Simulation summary

crystal & symmetry & case & method & result & observed \\
\hline
Rb2W3O9(TeO3) & P31c & - & r2SCAN & average volume per atom 16 Å³/atom & volume = 15.46 Å³/atom (diffraction) \\
K3Na3Sc2In4O12 & C2/m & wavelength: 248, thickness: 2000, diameter: 50, bias: 3, gap: HSE06, bands: semilocal & AMSET (on r²SCAN's bands) & electron mobility in the photodiode 104.5 cm²/Vs; photodiode hole mobility μh 3.8 cm²/Vs & - \\
Be₃SiAs₂Se₂ & #115 & - & r2SCAN & average volume per atom 18 Å³/atom & - \\
CuTeCl₅ & #2 & - & r²SCAN+U+rVV10 & density 3.45 g/cm3; energy above the lowest-energy combination of other phases 18 meV per atom & - \\
LiThAgAs₂ & #156 & - & r2SCAN & magnetic moment per atom 0.0 μB per atom & - \\
PtTe₂ & #166 & - & r²SCAN+rVV10 & average volume per atom 27 Å³/atom & PtTe2 (P-3m1): volume = 24.43 Å³/atom (diffraction) \\
V₃Co₂BeN & #227 & - & a learned potential, at 300 K with vibrations, on a structure that the potential relaxed and DFT didn't & volume at 300 K from a machine-learned potential including vibrational effects 10.43 Å³/atom & - \\
KAsSeS & #9 & - & r²SCAN+rVV10 & heat of formation -0.7 eV atom⁻¹ & - \\
Ba₂RuC₁₈H₁₈Cl₆ & #147 & - & DD-r²SCANH with spin-orbit coupling & calculated electronic band gap 4.7 eV & - \\
MnFe₆Co₂ & #12 & (112̄) slab & r2SCAN & work function φ 4.8 eV & - \\
RbAg₂ & #191 & - & r²SCAN+rVV10 & smallest eigenvalue of the plasma frequency tensor 2.44 eV; middle principal plasma frequency normalised by the highest 1; flat-surface solar absorptance 50 %; T_vis (daylight, 10 nm thick film) 53 %; −Re(ε)/Im(ε) at a wavelength of 633 nm 0.16; reflectivity R(λ = 633 nm) 42 % & - \\
GaSiSe & #166 & - & r²SCAN+rVV10 with the gap of HSE06, with independent particles & n_max at 1550 nm 2.94 & - \\